First-principles data

Co5FeGe4 (Cm) / GGA-PBE / maximum local magnetic moment 2.09 μ_B / magnetization 0.36 T / absolute DOS spin polarization at EF 48 % / E(lowest non-FM order) − E(FM) 130 meV per magnetic atom
MnV6O7 (P-3m1) / r2SCAN+U / maximum local magnetic moment 3.47 μ_B / magnetization 0.00 T / absolute DOS spin polarization at EF 0.0 % / E(lowest non-FM order) − E(FM) -201 meV per magnetic atom
RuCuSr2O6 (Cm) / r²SCAN / maximum local magnetic moment 1.33 μ_B / magnetization 0.00 T
Ga2Co4WZr (I4_1/amd) / r²SCAN / maximum local magnetic moment 1.17 μ_B / magnetization 0.44 T / absolute DOS spin polarization at EF 100 % / E(lowest non-FM order) − E(FM) 114 meV per magnetic atom
IrCoThSi2 (P4/nmm) / r²SCAN / maximum local magnetic moment 0.88 μ_B / magnetization 0.00 T / absolute DOS spin polarization at EF 0.0 % / E(lowest non-FM order) − E(FM) -6 meV per magnetic atom
V2FeAg2KO8 (P-3) / r²SCAN / maximum local magnetic moment 3.92 μ_B / magnetization 0.00 T / E(lowest non-FM order) − E(FM) -4 meV per magnetic atom; vs expt.: ordered moment = 3 μB (for Fe, 1.5 K, neutron powder diffraction)
Mn2CrTi2N5 (R3m) / r2SCAN+rVV10 / maximum local magnetic moment 3.44 μ_B / magnetization 0.00 T / E(lowest non-FM order) − E(FM) -392 meV per magnetic atom
NiCoMnSc (F-43m) / r²SCAN / maximum local magnetic moment 3.65 μ_B / magnetization 1.07 T / absolute DOS spin polarization at EF 65 % / E(lowest non-FM order) − E(FM) 140.7 meV per magnetic atom